Calculated properties

rhombohedral GeN₂Zn in R3̄m; vdW-DF-C09 (remark: doubtful: it includes the strain energy of another functional's geometry); enthalpy of formation: -0.21 eV atom⁻¹
tetragonal B₂LaMo₂ in I4/mmm; PBEsol; average volume per atom: 15.1 Å³/atom
otavite (CCdO₃) in R3̄c; PET-OMAD-S (machine-learned potential); B_0: 100 GPa [measured: bulk modulus 97 GPa]
trigonal C₂K₂Pd in P3̄m1, +1.5% uniaxial strain along [0001]; PBEsol; total energy per atom referenced to zero strain: 4.228 meV/atom; axial stress under uniaxial loading (tensile positive): 3.801 GPa
tetragonal LaRuSi₃ in I4mm; PBEsol; theoretical E_g: 0.00 eV [measured: band gap 0 eV (a metal, no gap)]
cubic Rb in Im3̄m, +1.6% biaxial strain in the (111) plane; vdW-DF-cx; average volume per atom: 73.7 Å³/atom [measured: unstrained Rb (Im-3m): volume 88.56 Å³/atom (90 K, diffraction)]
Rb2NaInF6 in Fm-3m, on the lattice of Cs2NaInF6; LDA; theoretical minimum direct energy gap: 5.403 eV
antiperovskite CInTi₃ in Pm3̄m; PET-OMAD-S (machine-learned potential); average volume per atom: 14.8 Å³/atom
hcp Mg in P63/mmc; PBE; B_0: 34 GPa [measured: bulk modulus 35.4 GPa (isothermal)]
tetragonal MoNbTa in I4mm; PBEsol; average volume per atom: 16.7 Å³/atom
cubic Ir₃Nb in Pm3̄m, on the lattice of HfIr3; revPBE; DOS within ~0.2 eV of E_F: 0.435 states/eV per atom; mean Fermi speed: 5.664 10⁵ m/s
zinc-blende SZn in F4̄3m, +1.6% biaxial strain in the (001) plane, other dimensions held; PET-OMat-S (machine-learned potential); total energy per atom referenced to zero strain: 4.772 meV/atom; mean in-plane stress σ_∥ (positive = tensile): 2.290 GPa